Br2I2MoO in C2/m by rVV10 -> bulk modulus 32 GPa
As2Ga6InP5 in R3m by PET-OMat-S (machine-learned potential) -> bulk modulus 66 GPa
AgBHg2Se4 in I-4 by MACE-MPA-0 (machine-learned potential) -> bulk modulus 51 GPa
L12 AlTi3 by DFT (PBEsol) -> bulk modulus 120 GPa; vs experiment: AlTi3 (P63/mmc): bulk modulus 113 GPa
Y2PtAu intermetallic in P4/mmm by DFT (PBEsol) -> bulk modulus 108 GPa
lead mercury tin selenide (Pb2HgSnSe4) in P2/m by DFT-LDA -> bulk modulus 62 GPa
Y2ZnAl3 intermetallic in P6_3/mmc by HSE06 hybrid DFT -> bulk modulus 77 GPa
tantalum palladium ruthenium silicide (Ta2Pd5RuSi4) in I4/mmm by DFT (PBEsol) -> bulk modulus 213 GPa